Calculated properties

| formula | space group | system | theory | mean atomic volume [Å³/atom] | experiment |
|---|---|---|---|---|---|
| Ga1 Mo4 S4 Se4 | Cm, no. 8 | -0.75% axial strain in the [001] direction | PBEsol | 18.4 | - |
| Li2Br3 | R-3c | at 8 GPa | PET-OMat-S (machine-learned potential) | 18.9 | - |
| Ag4 Ge4 La1 Li1 | P4mm, no. 99 | - | PBEsol | 20.1 | - |
| vacancy-ordered double perovskite Cs2SnCl6 | - | - | PBEsol | 30.7 | volume = 30.97 Å³/atom (diffraction) |
| Co5 Fe4 Ni1 | P4/mmm, no. 123 | -3% axial strain in the [100] direction | EAM (force field) | 11.3 | - |
| ordered Zn2Ge0.5Si0.5O4 | I-4, no. 82 | +1.5% axial strain in the [100] direction | PBEsol | 11.8 | - |
| HfZrO4 | P4/nbm | - | RPBE | 11.5 | - |
| PbCaHf2O6 | P4/mmm | at 6 GPa | PBE | 13.4 | - |
| Ge5C7 | P3m1 | -1% biaxial strain in the (0001) plane | GFN1-xTB (tight binding) | 11.4 | - |
| Eu2GaAl3 | R-3m | -0.75% biaxial strain in the (0001) plane | PBEsol | 20.4 | - |
| AuIn2 | Fm-3m | - | PBE | 25.1 | volume = 22.91 Å³/atom (diffraction) |
| ordered KSn0.5Ge0.5Br3 | Pm, no. 6 | - | r2SCAN | 35.2 | - |
| Pt4 Y3 | R-3, no. 148 | - | r2SCAN | 20.5 | - |
| ordered Na3OBr0.5I0.5 | P4/mmm, no. 123 | +1% (100) biaxial strain | MACE-MPA-0 (machine-learned potential) | 21.4 | - |
| Li3Al2 | R-3m | - | RPBE | 16.6 | - |
| O6 Pb1 Sr1 Ti2 | P4mm, no. 99 | pressurized to 2.5 GPa | PBE | 12.4 | - |
| ordered Rb0.5Na0.5LiCl3 | P4/mmm, no. 123 | pressurized to 4.5 GPa | PBEsol | 19.6 | - |
| As3 Ga2 In1 | P6_3mc, no. 186 | - | PBE | 25.7 | - |
| Pb3 Se2 Te1 | C2/m, no. 12 | Immm configuration | LDA | 28.7 | - |
| Ge2 S5 Sb2 | Cm, no. 8 | - | PBE | 25.6 | - |
| CsCl-type ZrRu | - | - | PBE | 17.4 | volume = 17.21 Å³/atom (diffraction) |
| Co6 Hf1 Si6 Zr2 | C2/m, no. 12 | -0.75% axial strain in the [100] direction | LDA | 12.8 | - |
| La1 Na1 O2 | R-3m, no. 166 | - | PBE+U | 16.5 | - |
| Cd4 Hg2 S1 Te5 | P3m1, no. 156 | +2% axial strain in the [0001] direction | MACE-MPA-0 (machine-learned potential) | 35.6 | - |